scheelite scandium vanadate, W_V, 1 out of 8 by HSE06 (remark: doubtful) → calculated widest gap near the Fermi level 2.057 eV [measured: undoped ScVO4 (I41/amd): optical gap = 3.49 eV (77 K, lowest band of the luminescence excitation spectrum)]
Ca4Pd2Au in R-3m, (0001) surface, 8.1 Å film by PET-MAD-S 1.6 (machine-learned potential) → surface energy 0.53 J/m2